Calculated properties

[DFT-PBEsol] AlB2-type VB2 (space group P6/mmm): DOS within ~0.2 eV of E_F = 0.398 states/eV per atom, ⟨v_F⟩ = 4.985 10⁵ m/s, G_Hill = 256.9 GPa, VRH-averaged elastic modulus E = 599.4 GPa, C11 = 713.4 GPa, C12 = 125.6 GPa [experiment: Young's modulus = 510 GPa]
[DFT-PBE] face-centered cubic Pd: DOS within ~0.2 eV of E_F = 2.230 states/eV per atom, ⟨v_F⟩ = 2.753 10⁵ m/s, G_Hill = 43.19 GPa, VRH-averaged elastic modulus E = 119.3 GPa, C11 = 200.1 GPa, C12 = 151.6 GPa [experiment: shear modulus = 43 GPa (polycrystal), Young's modulus = 115 GPa (fcc, 293 K, static), C11 = 226.51 GPa (single crystal, 220 K), C12 = 176 GPa (cubic, single crystal)]
[rSCAN] Nb3Mo3Al2 (space group R32): DOS within ~0.2 eV of E_F = 0.903 states/eV per atom
[DFT-PBEsol] ZrHfSiGe (space group Pmmm), fixed ZrTiSiGe cell: DOS within ~0.2 eV of E_F = 0.397 states/eV per atom, ⟨v_F⟩ = 5.096 10⁵ m/s
[GFN1-xTB (tight binding)] ordered Sn₀.₁₂₅Ge₀.₈₇₅ (space group Pmm2): DOS within ~0.2 eV of E_F = 0.028 states/eV per atom
[vdW-DF-cx] Pt₃Ni₃Sn₂ (space group P-4m2) (remark: doubtful): DOS within ~0.2 eV of E_F = 0.400 states/eV per atom
[DFT-PBEsol] La₂NiSi₆ (space group Amm2): DOS within ~0.2 eV of E_F = 0.354 states/eV per atom
[DFT-PBEsol] Sr₂PbRuO₆ (space group P4/mmm) (remark: doubtful): DOS within ~0.2 eV of E_F = 0.313 states/eV per atom, largest local magnetic moment (spin contribution) = 1.708 Bohr magnetons
[r2SCAN+rVV10] MnCo₃ (space group P4/mmm): DOS within ~0.2 eV of E_F = 0.759 states/eV per atom, ⟨v_F⟩ = 2.909 10⁵ m/s, spin polarization near E_F = -64.71 %, largest local magnetic moment (spin contribution) = 3.317 Bohr magnetons [experiment: Co0.75Mn0.25 (alloy, Fm-3m): ordered moment = 0.6 μB (for Co, average moment)]
[MS2] Ni₃Ga (space group Pm-3m): DOS within ~0.2 eV of E_F = 0.388 states/eV per atom, ⟨v_F⟩ = 3.277 10⁵ m/s, spin polarization near E_F = -45.90 %, largest local magnetic moment (spin contribution) = 0.422 Bohr magnetons
[PW91] NiAs-type MoN, (11-20) in-plane biaxial strain of +0.75%: DOS within ~0.2 eV of E_F = 0.493 states/eV per atom, ⟨v_F⟩ = 6.662 10⁵ m/s
[DFT-PBEsol] YGa2 (space group P6/mmm): DOS within ~0.2 eV of E_F = 0.414 states/eV per atom, ⟨v_F⟩ = 6.379 10⁵ m/s, melting temperature T_m = 1552 K [experiment: melting point = 1623 K (congruent melting)]
[AM05] Co₂NiCu (space group R3m), (10-10) in-plane biaxial strain of +0.8%: DOS within ~0.2 eV of E_F = 0.891 states/eV per atom, ⟨v_F⟩ = 3.209 10⁵ m/s, spin polarization near E_F = -59.41 %, largest local magnetic moment (spin contribution) = 1.580 Bohr magnetons
[DFT-PBEsol] Sr2CoO2I2, sheet: DOS within ~0.2 eV of E_F = 0.799 states/eV per atom, spin polarization near E_F = -89.73 %, largest local magnetic moment (spin contribution) = 2.010 Bohr magnetons
[DFT-PBEsol] NaZn2 (space group P6/mmm), at 4 GPa: DOS within ~0.2 eV of E_F = 0.288 states/eV per atom
[DFT-PBEsol] Rb (space group Fm-3m): DOS within ~0.2 eV of E_F = 0.900 states/eV per atom, ⟨v_F⟩ = 7.182 10⁵ m/s
[WC] Ni₃Sb (space group P6₃/mmc), biaxially strained by +1.5% in the (0001) plane, cell otherwise fixed: DOS within ~0.2 eV of E_F = 0.838 states/eV per atom
[revPBE+D3(BJ)] SnCuO₂ (space group P4mm), at p = 4 GPa: DOS within ~0.2 eV of E_F = 0.494 states/eV per atom, ⟨v_F⟩ = 3.299 10⁵ m/s
[DFT-PBE] VCoNiSi6 (space group I4mm): DOS within ~0.2 eV of E_F = 0.321 states/eV per atom
[DFT-PBE] MoRuSi (space group F-43m) (remark: doubtful): DOS within ~0.2 eV of E_F = 0.130 states/eV per atom
[DFT-r2SCAN] V₃NbC₃Si (space group Immm): DOS within ~0.2 eV of E_F = 0.671 states/eV per atom
[DFT-PBEsol] SiC (space group Pmma): DOS within ~0.2 eV of E_F = 0.218 states/eV per atom, ⟨v_F⟩ = 7.517 10⁵ m/s
[DFT-r2SCAN] Li₂Fe₂PAs (space group P4mm): DOS within ~0.2 eV of E_F = 0.526 states/eV per atom
[DFT-PBEsol] MnFeNi₆ (space group P4/mmm), biaxially strained by -3.6% in the (001) plane, cell otherwise fixed: DOS within ~0.2 eV of E_F = 0.799 states/eV per atom, spin polarization near E_F = -21.40 %, largest local magnetic moment (spin contribution) = 3.026 Bohr magnetons, strain energy per atom = 45.66 meV atom⁻¹, average in-plane stress (tensile positive) = -20.80 GPa